Q: What does r2SCAN+rVV10 and r2SCAN give for Ga2MgTe4 [No. 82]?
A: The hole polaron mass is 0.93 m_e.

Q: What does r²SCAN give for AuPtCaSb2 [No. 11]?
A: The field gradient Vzz (Pt) is -9.65 ×10²¹ V/m² and the field gradient's asymmetry (Pt) is 0.39.

Task: estimate the r2SCAN + SOC result for PdIrNi2 [No. 47].
Answer: orbital moments (spins along a, Ni) 0.041 μB

Q: What does HSE06 + SOC give for Sb2TeSe2 [R-3m]?
A: The undoped conductivity over relaxation time (a, 600 K) is 0.047 ×10¹⁸ per Ω m s, the undoped conductivity over relaxation time (a, 900 K) is 0.55 ×10¹⁸ per Ω m s, the undoped conductivity over relaxation time (c, 300 K) is 1.8e-05 ×10¹⁸ per Ω m s, the undoped conductivity over relaxation time (c, 600 K) is 0.016 ×10¹⁸ per Ω m s and the undoped conductivity over relaxation time (c, 900 K) is 0.22 ×10¹⁸ per Ω m s.

Task: estimate the r²SCAN result for Sr7Y6F31 [R3].
Answer: calculated least direct gap 1.26 eV

Q: What does r2SCAN + SOC give for Ni2MnY2 [No. 71]?
A: The magnetic anisotropy constant is 0.30 MJ/m³ and the magnetic anisotropy energy is 0.18 meV per magnetic atom.

Q: What does r2SCAN+rVV10 give for AuRb3Cs2P2 [No. 194]?
A: The field gradient Vzz (Au) is -62.7 ×10²¹ V/m² and the field gradient's asymmetry (Au) is 0.00.

Q: What does r2SCAN with HSE06 band edges give for a native Ga interstitial in Ga4SiO8 [No. 12] (in the growth that favours it most) (remark: further charges may be stable)?
A: The formation energy with Fermi level in mid gap is 0.54 eV.

Task: estimate the HSE06 + SOC result for hole transport in HP2-SiS2.
Answer: highest power factor over relaxation time (300 K) 8.1 ×10¹⁰ W/(m K² s), highest power factor over relaxation time (600 K) 10 ×10¹⁰ W/(m K² s) and highest power factor over relaxation time (900 K) 13 ×10¹⁰ W/(m K² s)

Task: estimate the r2SCAN with HSE06 band edges result for substitutional Nb on the W site in tetragonal WCaO4 (in the growth that favours it most) (remark: further charges may be stable).
Answer: formation energy with Fermi level in mid gap 0.32 eV

Task: estimate the r2SCAN+rVV10 result for Y3Al5O12 (110) (Ia-3d) on top of PbS (110) (Fm-3m).
Answer: interface dipole -0.23 eV

Q: What does HSE06 give for substitutional Y on the Ge site adjacent to substitutional P on the Ge site in α-quartz GeO2 (remark: Y_Ge can rearrange into a lower defect)?
A: The binding energy (positive if they attract) (P_Ge(+1) + Y_Ge(0) → P_Ge–Y_Ge(+1)) is 0.86 eV and the binding energy (positive if they attract) (P_Ge(+1) + Y_Ge(-1) → P_Ge–Y_Ge(0)) is 1.35 eV.

Q: What does r2SCAN with HSE06 band edges give for Ba on Au's site in BaAu2O4 [I41/a] (in equilibrium with the phases into which the crystal would decompose)?
A: The formation energy with Fermi level at valence band top (charge -1) is 3.76 eV.

Q: What does r2SCAN+rVV10 give for NiCaSr [No. 11]?
A: The field gradient Vzz (Sr) is -4.98 ×10²¹ V/m², the field gradient's asymmetry (Sr) is 0.39, the quadrupole coupling size (Sr) is 36.7 MHz, the highest NQR line (Sr) is 6.05 MHz, the field gradient Vzz (Ca) is -2.08 ×10²¹ V/m² and the field gradient's asymmetry (Ca) is 0.80.

Q: What does r²SCAN give for RhNi3S6 [No. 146]?
A: The Curie temperature is 224 K, the mean field temperature is 356 K and the Curie Weiss temperature is 310 K.

Experimentally, Ba3V2O8 (R-3m) has a band gap of 3.57 eV (powder, UV-vis diffuse reflectance).
Task: estimate the G0W0 from HSE06 result for Ba3V2O8 [R-3m] (on the r2SCAN structure).
Answer: calculated least direct gap 6.43 eV

Q: What does r2SCAN+rVV10 give for phosphorene on PdSe2?
A: The interface dipole is -0.024 eV.

Task: estimate the r2SCAN+U result for CrSrO3 [No. 140].
Answer: mean Bader basin volume (Sr) 14.8 Å³, mean Bader basin volume (Cr) 6.6 Å³ and mean Bader basin volume (O) 11.4 Å³

Q: What does r2SCAN + SOC give for AlZnRh4Fe2 [No. 123]?
A: The orbital moments (spins along c, Rh) is 0.033 μB and the orbital moments (spins along a, Rh) is 0.033 μB.

Q: What does r2SCAN with HSE06 band edges give for substitutional Re on the Ti site in rutile (TiO2) (in the growth that favours it most)?
A: The formation energy with Fermi level at valence band top (charge +3) is -6.04 eV, the formation energy with Fermi level at valence band top (charge +2) is -4.11 eV, the formation energy with Fermi level at valence band top (charge +1) is -1.86 eV, the formation energy with Fermi level at valence band top (charge 0) is 0.46 eV and the formation energy with Fermi level at valence band top (charge -1) is 3.39 eV.

Task: estimate the r2SCAN + SOC result for Ni12Mn3Ta [No. 123].
Answer: orbital moments (spins along c, Ta) 0.005 μB and orbital moments (spins along a, Ta) 0.010 μB

Q: What does r2SCAN+rVV10 give for AlMnBa2S5 [No. 36]?
A: The Neel temperature is 31 K, the mean field temperature is 83 K, the Curie Weiss temperature is 72 K and the fastest magnon speed is 1.3 km/s.

Q: What does r²SCAN give for recoil-free γ-ray resonance absorption by iridium-193 in Ir2Rh2Fe [No. 71]?
A: The quadrupole splitting (Ir) is -0.82 mm/s, the field gradient Vzz (Ir) is -4.97 ×10²¹ V/m² and the field gradient's asymmetry (Ir) is 0.68.

Q: What does r2SCAN+rVV10 with HSE06 band edges give for BiClTe on MgPSe3 (remark: this method failed a lab check: barrier for holes)?
A: The hole barrier from the lower sheet into the upper is -0.730 eV.